## C₃H₃BrO₂ (space group Cmc2₁, orthorhombic), at 4 GPa
PBEsol+D4 results
calculated Eg (direct): 2.553 eV

## elemental chlorine (space group Cmce, orthorhombic)
G0W0+BSE results
binding energy of the lowest Q = 0 exciton: 3.428 eV
lowest dipole-allowed exciton energy: 5.892 eV
refractive index at 589 nm including excitonic effects: 1.613

## FeCoIn (space group P3m1, trigonal)
PBEsol results
formation energy: 0.15 eV atom⁻¹

## cubic sodium metatantalate (space group Pm3̄m, cubic)
PBEsol results
B0: 206 GPa

## MgCdZn5O7 (space group R3m)
MACE-MPA-0 (machine-learned potential) results
Hill shear modulus: 36.63 GPa
E_VRH: 99.56 GPa
elastic stiffness constant C11: 179.0 GPa
elastic stiffness constant C12: 87.32 GPa
elastic stiffness constant C13: 79.39 GPa
elastic stiffness constant C33: 208.6 GPa

## Ga₃Al₄P₆Sb (space group R3m, rhombohedral)
r2SCAN results
formation energy: -0.56 eV atom⁻¹

## Nb₆WSi (space group Pm3̄, cubic)
BEEF-vdW results
volume: 17.3 Å³ per atom

## Li6AsP (space group P-6m2)
LDA results
elastic stiffness constant C33: 107.9 GPa
elastic stiffness constant C44: 25.30 GPa
VRH Poisson's ratio: 0.167
polycrystalline longitudinal sound velocity: 6.508 km/s
transverse acoustic velocity vT in polycrystalline form: 4.116 km/s
θD^el: 552.8 K

## ScNiZnAl (space group F-43m)
PBEsol results
N(E) within ~0.2 eV of EF: 0.481 states/eV per atom
Fermi velocity averaged over the Fermi surface: 4.319 10⁵ m/s
Hill shear modulus: 51.36 GPa
E_VRH: 134.8 GPa
elastic stiffness constant C11: 159.0 GPa
elastic stiffness constant C12: 100.1 GPa

## SrCaMgPAs (space group Cmc2₁, orthorhombic), +2.4% biaxial strain in the (100) plane
r2SCAN results
calculated Eg (direct): 1.817 eV

## hexagonal titanium diboride
HSE06 results
elastic stiffness constant C33: 505.6 GPa
elastic stiffness constant C44: 279.3 GPa
VRH Poisson's ratio: 0.114
polycrystalline longitudinal sound velocity: 11.94 km/s
transverse acoustic velocity vT in polycrystalline form: 7.882 km/s
θD^el: 1264 K
measured: C33 454.5 GPa (single crystal, 300 K, rectangular parallelepiped resonance), C44 262.6 GPa (single crystal, 300 K), Poisson's ratio 0.11 (polycrystal), longitudinal speed of sound 10.91 km/s (typical polycrystalline ceramic, density 4.48 g/cm3), transverse speed of sound 7300 m/s (ceramic, about 1% porous, ultrasonic), Debye temperature 807 K (calorimetric, low temperature, acoustic modes only convention, low-temperature heat capacity)

## TaCu2 (space group I4/mmm)
MS2 results
N(E) within ~0.2 eV of EF: 0.788 states/eV per atom
Fermi velocity averaged over the Fermi surface: 5.453 10⁵ m/s

## AuAg2Sn4 (space group C2/m), +3% biaxial strain in the (001) plane, other dimensions held
PBEsol results
calculated bandgap: 0.00 eV

## FeCo₅ (space group Cmmm, orthorhombic)
PBEsol results
formation energy: 0.02 eV atom⁻¹

## MgMo₅Te₈ (space group F4̄3m, cubic)
vdW-DF3-opt1 results
minimum optical phonon frequency ω_min at the Γ point (imaginary modes negative): 44.98 cm⁻¹

## Pb₂SiC (space group R3m, rhombohedral)
PBEsol results
volume: 21.1 Å³ per atom

## NaCl-type baria, +3% shear strain between [001] and [110]
MACE-MPA-0+D3(BJ) (machine-learned potential) results
E_strained − E_unstrained: 1.892 meV atom⁻¹
tangential stress: 0.949 GPa

## ZnHgSeTe (space group Pmm2, orthorhombic)
PET-OMat-S (machine-learned potential) results
volume: 30.0 Å³ per atom

## Cu₂HgSnSTe₃ (space group Cm, monoclinic)
r2SCAN results
shortest bond length from Hg to its first coordination sphere: 2.672 angstrom
largest Hg–ligand distance in the first coordination shell: 2.838 angstrom

## NaAlTe2 (space group I-42d)
optPBE-vdW results
volume: 34.5 Å³ per atom

## Li₅PSe (space group P4/mmm, tetragonal), on the lattice of Li5PS
r²SCAN0 results
calculated bandgap: 3.10 eV

## Hf₄CoGa (space group P4/mcc, tetragonal)
LDA results
N(E) within ~0.4 eV of EF: 1.179 states/eV per atom

## BaCuSb (space group P6₃/mmc, hexagonal)
r2SCAN results
volume: 29.3 Å³ per atom

## Ta₃NbW₂Pt₂ (space group Pmm2, orthorhombic)
r²SCAN+rVV10 results
formation energy: -0.33 eV atom⁻¹